At the optB88-vdW level, ScGe2SbSe5 in P3m1 (-1.5% uniaxial strain along [1-100]) shows a calculated smallest valence-to-conduction band gap at the same k-point of 0.695 eV.
At the GW (G0W0@PBE) level, NaCuCl2 in P4/mmm shows a calculated smallest valence-to-conduction band gap at the same k-point of 2.485 eV.
According to GW (G0W0@PBE), SrLaInO4 in I4mm has a calculated smallest valence-to-conduction band gap at the same k-point of 5.167 eV.
At the PBE+D3(BJ) level, MgZn3O4 in Imm2 shows a calculated smallest valence-to-conduction band gap at the same k-point of 1.624 eV. In the lab, MgZn3O4 (alloy, P63mc) shows a band gap of 3.83 eV (film, optical absorption).
At the HSE06@PBE level, gallium phosphide in R-3m (+1.5% biaxial strain parallel to (0001)) shows a calculated smallest valence-to-conduction band gap at the same k-point of 1.784 eV. As measured, unstrained GaP (phase not stated) has a smallest direct gap of 2.77 eV (4 K).
At the DFT-PBEsol level, titanium dioxide in P42/nmc shows a calculated smallest valence-to-conduction band gap at the same k-point of 2.503 eV. Experiment gives TiO2 (anatase, I41/amd) a smallest direct gap of 3.98 eV (experiment quoted from earlier work).
At the hybrid DFT (HSE06) level, Al7GaN4P4 in Pm (+1.5% shear, axes [010] and [001]) (remark: doubtful: the step to a band edge, which was taken from another method's bands, may not hold here) shows a calculated smallest valence-to-conduction band gap at the same k-point of 0.427 eV.
At the rev-vdW-DF2 level, ScGe2SbTe5 in P3m1 (+0.5% uniaxial deformation along [11-20]) shows a calculated smallest valence-to-conduction band gap at the same k-point of 0.407 eV.
At the HSE06@PBE level, ZrHfO4 in P-4m2 (+2% biaxial strain parallel to (001)) shows a calculated smallest valence-to-conduction band gap at the same k-point of 5.984 eV.
At the HSE06@PBE level, HfSiC2 in P3m1 shows a calculated smallest valence-to-conduction band gap at the same k-point of 2.013 eV.
According to HSE06@PBE, NaSb2NbO6 in P4mm (1 GPa) has a calculated smallest valence-to-conduction band gap at the same k-point of 2.290 eV.
According to DFT (r2SCAN), a free-standing 2D crystal of Ge2Bi3SbTe8 (biaxial in-plane strain ε = -3%) has a calculated smallest valence-to-conduction band gap at the same k-point of 1.079 eV.
According to HSEsol, Ge3As4 in I-43d (+1.6% biaxial strain in the (001) plane, other dimensions held) has a calculated smallest valence-to-conduction band gap at the same k-point of 0.275 eV.
According to HSE06@PBE, SnSi2O6 in C2 (+2% uniaxial strain along [001], other dimensions held) has a calculated smallest valence-to-conduction band gap at the same k-point of 5.389 eV.
According to HSE06@PBE, SnGeO4 in Cmmm (+1.5% biaxial strain in the (001) plane, other dimensions held) has a calculated smallest valence-to-conduction band gap at the same k-point of 2.436 eV.
At the GW (G0W0@PBE) level, Al2PAs in R3m (+1% uniaxial deformation along [0001]) shows a calculated smallest valence-to-conduction band gap at the same k-point of 2.952 eV.
At the TASK level, WMo3O8 in P-6m2 shows a calculated smallest valence-to-conduction band gap at the same k-point of 1.556 eV.
According to B3LYP, WMo3O12 in Pm (+2.4% biaxial strain parallel to (001)) has a calculated smallest valence-to-conduction band gap at the same k-point of 4.229 eV.
According to GW (G0W0@PBEsol), gallium nitride (at the lattice parameters of AlN) has a calculated smallest valence-to-conduction band gap at the same k-point of 3.785 eV. Measurements on unstrained GaN (2H, P63mc) find a band gap of 3.4 eV.
According to DFT-PBE, Ga2S2Te in I41md (-3.6% biaxial strain parallel to (001)) has a calculated smallest valence-to-conduction band gap at the same k-point of 1.826 eV.
According to DFT-PBE, Pb2HfTiO6 in P4mm has a calculated smallest valence-to-conduction band gap at the same k-point of 2.154 eV.
According to DFT (r2SCAN), strontium lanthanum aluminate in I4mm has a calculated smallest valence-to-conduction band gap at the same k-point of 3.740 eV.
At the PBE0@PBE level, orthorhombic tridymite (silica) in C2221 shows a calculated smallest valence-to-conduction band gap at the same k-point of 8.192 eV. When SiO2 (P42/mnm) is measured, the optical gap is 8.75 eV (single crystal, 290 K, optical absorption threshold).
According to GW (G0W0@PBE), In3GaS6 in R3 (+3% biaxial strain parallel to (0001)) has a calculated smallest valence-to-conduction band gap at the same k-point of 0.799 eV.